Simulation summary

tetragonal Zn2EuGe2 [I4/mmm, #139]
functional: r2SCAN meta-GGA
mean atomic volume: 20 A^3/atom

cubic ordered Rb0.25K0.75Cl [Pm-3m, #221]
functional: r²SCAN+rVV10
calculated Eg (direct): 5.68 eV

RaGe3 [P63/mmc]
functional: r2SCAN meta-GGA
net magnetic moment μ: 0.0 μB/atom

orthorhombic Fe2YSiC [Cmcm, #63]
functional: r2SCAN meta-GGA
largest atomic magnetic moment: 1.85 Bohr magnetons
magnetization: 0.00 T
Fermi-level spin polarization magnitude: 0.0 %
energy gain of the FM state over the most stable alternative spin configuration: -119 meV per magnetic atom

orthorhombic Y2RbCl7 [Cmmm, #65]
functional: r2SCAN meta-GGA
K0: 33 GPa

cubic Cd3Rh2Mg2Sc5 [F-43m, #216], NM calculation
functional: r2SCAN meta-GGA
formation enthalpy: -0.4 eV per atom

tetragonal InTl4O2Br3 [P-4m2, #115]
functional: HSE06 hybrid DFT
calculated energy gap: 1.8 eV

hexagonal Be3Na2KSb3 [P-6m2, #187]
functional: HSEsol
formation enthalpy: -0.3 eV per atom

rhombohedral Ru2Cr2Ge [R-3m, #166]
functional: DFT (PBEsol)
net magnetic moment μ: 0.1 μB/atom

orthorhombic CdPb2O2Br2 [Cmc2_1, #36]
functional: r²SCAN+rVV10
mass density: 7.10 g/cc
energy above the convex hull of competing phases: 18 meV atom⁻¹
energy of cohesion: 3.57 eV per atom

cubic ZnSr2TeO6 [Fm-3m, #225]
functional: r2SCAN meta-GGA
K0: 144 GPa

VW4C4N [Pmm2]
functional: r2SCAN meta-GGA
mean atomic volume: 10 A^3/atom

orthorhombic ordered K0.5Li0.5F [Cmce, #64]
functional: r²SCAN+rVV10
mean atomic volume: 14 A^3/atom

NaAg(NO2)2 [Fdd2]
functional: r2SCAN meta-GGA
mass density: 3.37 g/cc
energy above the convex hull of competing phases: 143 meV atom⁻¹
energy of cohesion: 3.66 eV per atom
expt.: density = 3.26 g/cm³ (II, 298 K)

AgGaI4 [P-42c]
functional: HSE06 hybrid DFT
calculated Eg (direct): 3.39 eV

hexagonal Co4MnPr [P6_3/mmc, #194]
functional: r2SCAN meta-GGA
remark: 4f moments left out
net magnetic moment μ: 1.6 μB/atom

tetragonal SiS2 [I4/mcm, #140]
functional: r²SCAN0
formation enthalpy: -0.8 eV per atom
expt.: SiS2 (Ibam): formation enthalpy = -250 kJ/mol, or -0.88 eV/atom (298 K, thermochemical tables)

NaLi3Cr3F12 [Pnnn]
functional: r²SCAN+U
remark: the magnetic order is undecided
largest atomic magnetic moment: 3.14 Bohr magnetons
magnetization: 0.56 T
energy gain of the FM state over the most stable alternative spin configuration: 0.0 meV per magnetic atom

monoclinic OsMnSr2O6 [C2/c, #15], transition: Curie
functional: PBE force theorem, Monte Carlo
TC (magnetic force theorem): 495 K

cubic Tc2LaRbO6 [Fm-3m, #225]
functional: r2SCAN meta-GGA
formation enthalpy: -2.2 eV per atom

triclinic ReLiF5 [P-1, #2]
functional: r2SCAN meta-GGA
calculated energy gap: 2.1 eV

trigonal Ga2Ru3W [P-3m1, #164]
functional: r2SCAN meta-GGA
ratio of the DOS at EF to the average DOS on the emptier side: 0.050
emptier-side mean DOS ⟨N(E)⟩: 0.46 per eV per atom

defect chalcopyrite Ga2ZnTe4
functional: HSE06 hybrid DFT
calculated energy gap: 1.8 eV
expt.: band gap = 1.35 eV (defect chalcopyrite, 298 K, structure uncertain)

tetragonal NiSc2Ge2 [P4/mbm, #127]
functional: a learned potential, on a structure that the potential relaxed and DFT didn't
V_MLIP (MLIP-relaxed geometry, not DFT-relaxed): 16.71 A^3/atom
MLFF formation energy E_form of the MLFF-optimised structure without DFT re-optimisation: -0.771 eV per atom
machine-learned force field energy above the hull of competing phases (MLFF-optimised geometry, not optimised by DFT): 83 meV atom⁻¹

orthorhombic NiKCl3 [Imma, #74]
functional: HSE06 hybrid DFT
calculated Eg (direct): 3.66 eV

tetragonal Bi2CoTi4 [I4/mcm, #140]
functional: r2SCAN meta-GGA
remark: the magnetic order is undecided
net magnetic moment μ: 0.0 μB/atom

triclinic Sr17Cs7I39 [P1, #1]
functional: r²SCAN+rVV10
net magnetic moment μ: 0.0 μB/atom

tetragonal VTiN2 [I4_1/amd, #141], NM calculation
functional: r2SCAN meta-GGA
calculated energy gap: 0.0 eV

Cu6TaNbSe8 [F-43m]
functional: HSE06 hybrid DFT
calculated Eg (direct): 2.49 eV

rhombohedral Cr3V3Si2 [R32, #155]
functional: r2SCAN meta-GGA
K0: 239 GPa

orthorhombic Sn2Ta [Fddd, #70]
functional: DFT (PBE)
mean atomic volume: 23 A^3/atom
expt.: volume = 22.04 Å³/atom (diffraction)

CsAgCl2 [I4/mcm]
functional: DD-r²SCANH with spin-orbit coupling
difference between the lowest direct and fundamental band gaps (E_dir − Eg) in DD-r2SCANH: 0.25 eV